Computed values

As measured, Y2S3 (P21/m) has a volume of 23.57 Å³/atom (293 K, diffraction). When Y2S3 (C2/m) is calculated with r²SCAN, the atomic volume is 26 Å³/atom.